{"formula": "HfSSe", "sg": "P-3m1", "case": "P-3m1 order with 25% unlike pairs", "xc": "PBE+D3(BJ)", "cell volume per atom [Å³/atom]": 23}
{"formula": "TiVC₂ (titanium vanadium carbide)", "sg": "P4/mmm, no. 123", "xc": "SevenNet-l3i5 (machine-learned potential)", "cell volume per atom [Å³/atom]": 10}
{"formula": "AgCd intermetallic", "sg": "Pm-3m, no. 221", "xc": "r2SCAN+rVV10", "cell volume per atom [Å³/atom]": 18, "observed": "volume 18.46 Å³/atom (diffraction)"}
{"formula": "trigonal tellurium", "sg": "P3₁21, no. 152", "xc": "revPBE+D3(BJ)", "cell volume per atom [Å³/atom]": 31, "observed": "volume 34.00 Å³/atom (diffraction)"}
{"formula": "Zn₄SbB₃O₁₀", "sg": "Cm, no. 8", "case": "+2% uniaxial strain along [100]", "xc": "DFT (PBE)", "cell volume per atom [Å³/atom]": 12}
{"formula": "4H-zinc sulfide", "case": "started as P63mc (form 1)", "xc": "Stillinger-Weber (force field)", "cell volume per atom [Å³/atom]": 20, "observed": "volume 19.81 Å³/atom (4-layer polytype, diffraction)"}
{"formula": "KCuH₂O₂", "sg": "C2, no. 5", "case": "at 5 GPa", "xc": "PW91", "cell volume per atom [Å³/atom]": 12}
{"formula": "Al₃NPSb", "sg": "P3m1, no. 156", "case": "+3% uniaxial strain along [11-20]", "xc": "MACE-MPA-0 (machine-learned potential)", "cell volume per atom [Å³/atom]": 19}